* Zr8C3N4 (C2/m): r²SCAN bulk resistivity at room temperature 23.3 μΩ-cm
* CuV2O6 (P-1): HSE06, on the structure from r2SCAN+U, of the electrons alone, at long wavelengths optical refractive index 2.122, birefringence 0.152
* scheelite-type AgTcO4 (I41/a), (213) surface: r2SCAN+rVV10 surface formation energy 0.49 J/m^2
* Ga2TiO5 (Cmcm): DD-r2SCANH with spin-orbit coupling calculated band-gap energy 5.53 eV
* alpha-Gd, (10-10) surface plane: r²SCAN work function Φ 3.21 eV [lab value: Gd (P63/mmc): work function = 3.1 eV]
* CuHg2AlTe4 (I-4), temperature: 300, grain: 20, mass of: Hg, mass: 65.4: Boltzmann equation in r2SCAN, with Hg's mass set to 65.4 average lattice thermal conductivity at room temperature for a grain size of 20 nm (BTE, r2SCAN, atomic mass of one element modified) 0.79 W m-1 K-1
* HfTa2Se6 (C2/m): r²SCAN volumetric mass density 7.74 g/cc, decomposition energy (negative if stable) 45 meV/atom, cohesive energy 5.26 eV/atom, N(EF) 0.52 per eV per atom
* ZrSiO4 (I41/amd): r²SCAN largest principal value of the r2SCAN BTE lattice thermal conductivity tensor at room temperature 24.15 W m-1 K-1
* tetragonal PbTeO3: phonons at Γ and the response to a field (r2SCAN+rVV10) zero-frequency dielectric constant ε(0) given to AMSET 22.1, polar phonon effective energy ħω_eff 33 meV
* RbAlF4 (P-62m): DD-RSH-CAM with spin-orbit coupling calculated energy by which the lowest direct gap exceeds the band gap with the DD-RSH-CAM functional 0.02 eV
* TiMnFe4 (P3m1): r²SCAN E_form -0.01 eV/atom
* ordered In0.25Al0.75As (P-43m), (110) surface plane: r²SCAN surface formation energy 0.77 J/m^2
* CdAs2 (Pna21): r²SCAN net magnetic moment μ 0.00 μ_B/atom
* BaDyCuTe3 (Cmcm): r2SCAN+rVV10 volumetric mass density 6.72 g/cc, decomposition energy (negative if stable) -37 meV/atom
* Hf3Se2 (P63/mmc), (10-10) surface plane: r2SCAN+rVV10 surface formation energy 1.82 J/m^2
* LaY3Se6 (P21/m): r2SCAN+rVV10 net magnetic moment μ 0.00 μ_B/atom